First-principles data

| formula | symmetry | case | functional | remark | highest optical phonon frequency at Γ [1/cm] | lab value |
|---|---|---|---|---|---|---|
| rock-salt LiCl | #225 | under uniaxial strain of +1% in the [111] direction | BLYP | without LO-TO splitting | 113 | LiCl (Fm-3m): highest zone-centre phonon 201 cm⁻¹ (film, far-infrared transmission) |
| Zn₂STe | #156 | - | PET-OMat-S (machine-learned potential) | without LO-TO splitting | 273 | - |
| Ge2PBr | - | sheet, +2% biaxial strain in its plane | PBEsol | without LO-TO splitting | 371 | - |
| Li₂Ca₂SbAs | #25 | - | PBE | without LO-TO splitting | 434 | - |
| wurtzite SiGe | - | biaxially strained by -0.8% in the (0001) plane | PBEsol | without LO-TO splitting | 411 | Si0.5Ge0.5 (diamond-type random alloy, Fd-3m): highest zone-centre phonon 490 cm⁻¹ (film, 300 K, Raman scattering) |
| SnC₅Si₂ | #8 | - | GFN1-xTB (tight binding) | doubtful: it relaxed to a cell whose proportions differ from the given one's by over 8%; without LO-TO splitting | 1059 | - |
| Ba₂HfPbO₆ | #123 | biaxially strained by +2% in the (001) plane | PET-MAD-S 1.6+D3(BJ) (machine-learned potential) | without LO-TO splitting | 733 | - |
| CuAu-ordered AlGaN₂ | - | - | PBEsol | without LO-TO splitting | 687 | - |
| Sr₂TiSnO₆ | #225 | fixed Sr₂ZrSnO₆ cell | PBEsol | without LO-TO splitting | 712 | - |
| LiInCl₄ | #166 | at 2 GPa | PET-OMAD-S (machine-learned potential) | without LO-TO splitting | 347 | - |
| CuAl5 | P-3m1 | -4.5% uniaxial strain along [0001] | r2SCAN | without LO-TO splitting | 367 | - |
| ilmenite-type LiNbO₃ | - | - | PBEsol | without LO-TO splitting | 774 | highest zone-centre phonon 738 cm⁻¹ (powder, Raman scattering) |